First-principles data

Task: estimate the DFT (PBE) result for SnGe₄Si in P3m1, No. 156 (-1.5% biaxial strain parallel to (112̄0)).
Answer: volume 24.7 Å³/atom

Task: estimate the optB88-vdW result for PbGeS₂ in Pmc2₁, No. 26.
Answer: volume 24.9 Å³/atom

Q: What does AM05 give for the lanthanum iridium germanide LaIr₃Ge₂ in P6/mmm, No. 191 (ε_[11̄00] = -1.5%, uniaxial)?
A: The mean density of states in a window of roughly ±0.2 eV centred on EF is 0.363 states/eV per atom, the total energy per atom referenced to zero strain is 3.634 meV per atom and the uniaxial stress (tension positive) is -4.409 GPa.

Task: estimate the GLLB-SC result for Hg₃AsSe₄I in P6₃mc, No. 186 (under an applied pressure of 4.5 GPa) (remark: doubtful: the k-points may have missed a band edge, or a crossing of bands).
Answer: electron effective mass 0.17 m_0

Q: What does PET-OMat-S+D3(BJ) (machine-learned potential) give for the indium gallium aluminum phosphide InGa₂Al₃P₆ in Pm, No. 6?
A: The lowest zone-center optical phonon frequency (negative if imaginary) is 59.04 cm-1.

Q: What does PET-MAD-S 1.6 (machine-learned potential) give for intermetallic WMo₆ in Fmmm, No. 69 (-3% biaxial strain parallel to (010))?
A: The total energy per atom referenced to zero strain is 32.58 meV per atom and the average in-plane stress (tensile positive) is -11.29 GPa.

Q: What does rVV10 give for the gallium aluminum arsenide GaAl₄As₅ in R3m, No. 160 (remark: doubtful: it includes the strain energy of another functional's geometry)?
A: The E_form is -0.44 eV atom⁻¹.

Q: What does MACE-MPA-0 (machine-learned potential) give for Nb2Ti3N5 in I4/mmm?
A: The E_form is -1.45 eV atom⁻¹.

Task: estimate the MACE-MPA-0 (machine-learned potential) result for SnGe2SiO8 in Pmm2.
Answer: E_form -1.97 eV atom⁻¹

Task: estimate the DFT-LDA result for the yttrium indium aluminum nitride YIn₂AlN₄ in P2/m, No. 10.
Answer: bulk modulus 183 GPa

Task: estimate the HSE06@PBE result for ZrGeSiO₆ in P2, No. 3.
Answer: calculated energy band gap 6.39 eV

Q: What does DFT (PBEsol) give for w-InN (remark: doubtful)?
A: The single-crystal elastic constant C44 is 47.15 GPa, the Poisson's ratio (Hill) is 0.328, the HV (empirical estimate) is 7.996 GPa, the longitudinal sound velocity vl (polycrystalline) is 5.457 km s⁻¹, the S-wave velocity of the polycrystalline material is 2.761 km s⁻¹ and the θD from elastic constants is 370.4 K.
In experiments on it, the Vickers hardness is 11.2 GPa and the Debye temperature is 660 K (298 K). In experiments on InN (P63mc), the C44 is 55 GPa (film, grazing-incidence inelastic x-ray scattering).